Simulation summary

Formula & Space group & System & Functional & Remark & Result & lab value \\
\hline
orthorhombic Mg3MoN3 & No. 63 & - & HSE06 & - & calculated band gap 0.00 eV & - \\
monoclinic NiPt & No. 10 & uniaxially strained by +1% along [001] & vdW-DF2 & - & electronic density of states near the Fermi level (within about 0.4 eV) 1.503 states/eV per atom; spin polarization near the Fermi level -32.85 %; largest atomic spin magnetic moment 0.659 μ_B & unstrained Ni0.5Pt0.5 (alloy, Fm-3m): ordered moment 0.28 μB (for Ni, magnetic diffuse neutron scattering) \\
trigonal Ga6P2AsSb3 & No. 156 & - & HSE06 & doubtful: the gap is so narrow that the bands may be inverted & effective mass of electrons 0.06 mₑ & - \\
rhombohedral W4C3 & No. 166 & - & r2SCAN & - & K0 334 GPa & - \\
tetragonal UPd5Al2 & No. 139 & - & r2SCAN & - & calculated band gap 0.00 eV & - \\
monoclinic C2Br6Zn & No. 14 & under 2 GPa & rVV10 & - & average volume per atom 25.4 Å^3/atom & - \\
monoclinic TiV3SSe7 & No. 6 & - & HSE12s & - & calculated band gap 0.00 eV & - \\
triclinic WSeBr2I2 & No. 1 & - & HSE06 & doubtful & effective mass of electrons 1.83 mₑ & - \\
Fe3Ge & Pm-3m & - & PBEsol & - & unit cell dimension a 3.584 angstrom; D_calc 8.664 g/cm³; mean NN distance 2.534 angstrom; shortest Ge–neighbor distance in the first coordination shell 2.534 angstrom; maximum first-shell bond length around germanium 2.534 angstrom & a = 3.66 Å (cubic L1_2 (ε1)) \\
V4AuAlSi2 & P-6m2 & - & AM05 & - & electronic density of states near the Fermi level (within about 0.2 eV) 0.817 states/eV per atom & - \\
rhombohedral perovskite BiAlO3 & - & - & HSE06 & - & average volume per atom 11.1 Å^3/atom & - \\
tetragonal Zr5Zn2Al & No. 139 & - & PBEsol & - & heat of formation -0.29 eV atom⁻¹ & - \\
Cr3PtN & P-4m2 & - & PBEsol & - & electronic density of states near the Fermi level (within about 0.4 eV) 1.042 states/eV per atom; largest atomic spin magnetic moment 1.145 μ_B & - \\
MnFeRhGe & F-43m & -2.4% biaxial strain in the (111) plane & HISS & doubtful: the cells may be in different spin or electronic states, so their differences needn't come from the stated change & electronic density of states near the Fermi level (within about 0.2 eV) 0.249 states/eV per atom; spin polarization near the Fermi level 23.28 %; largest atomic spin magnetic moment 3.909 μ_B & - \\
RaMnTeO6 & P312 & at 2 GPa & SCAN & - & effective mass of electrons 0.97 mₑ & - \\
tetragonal Mn7InN2 & No. 123 & - & SOGGA & doubtful & electronic density of states near the Fermi level (within about 0.2 eV) 0.927 states/eV per atom; spin polarization near the Fermi level -31.25 %; largest atomic spin magnetic moment 2.499 μ_B & - \\